Ag₂ZnSiO₄ in Pc | r²SCAN | bulk modulus K: 113 GPa
Rh7IrAl8 in Pm-3m | r²SCAN | bulk modulus K: 220 GPa
Zr₉C in Pc | r²SCAN | E_form: -0.2 eV per atom
GaAlO3 in R3c | r²SCAN | theoretical bandgap energy: 4.8 eV [lab value: GaAlO3 (alloy, R-3c): band gap 6.45 eV (film, XPS energy-loss onset)]
Pb₂RhOsO₆ in C2/m | r²SCAN | mass density: 10.65 g/cm³ | E_hull (compound itself excluded from the hull): 119 meV per atom | E_coh: 4.69 eV per atom
BaSrY₂S₅ in Pnma | r²SCAN | magnetic moment per atom: 0.0 Bohr magnetons per atom
SrZn2AsP in Pnma | r²SCAN | mass density: 5.15 g/cm³ | E_hull (compound itself excluded from the hull): 18 meV per atom | E_coh: 3.01 eV per atom
Sr2YSnN3 in P-4m2 | r²SCAN | magnetic moment per atom: 0.0 Bohr magnetons per atom
NiTh4N4 in P4/nmm, (110) surface, no spin | r²SCAN | vacuum work function: 2.4 eV
YReNSeF2 in Immm | r2SCAN+rVV10 | E_form: -2.1 eV per atom
HfI₂Br in C2/m | r²SCAN | shear modulus G: 7 GPa | tensile modulus: 18 GPa
Ba5GeN2 in Pm | r²SCAN | E_form: -0.6 eV per atom
Cu₃As in C2/m, spin-unpolarized | r2SCAN+rVV10 | V/N: 14 A^3/atom [lab value: Cu3As (P-3c1): volume 13.48 Å³/atom (diffraction)]
defect chalcopyrite ZnIn₂Te₄ | r2SCAN+rVV10 | V/N: 33 A^3/atom
Ir₃InB₂ in P-62m | r²SCAN | bulk modulus K: 266 GPa
CoAuO2 in R-3m | the RPA on the volume (on r2SCAN's orbitals) | volume in the random-phase approximation: 11.11 A^3/atom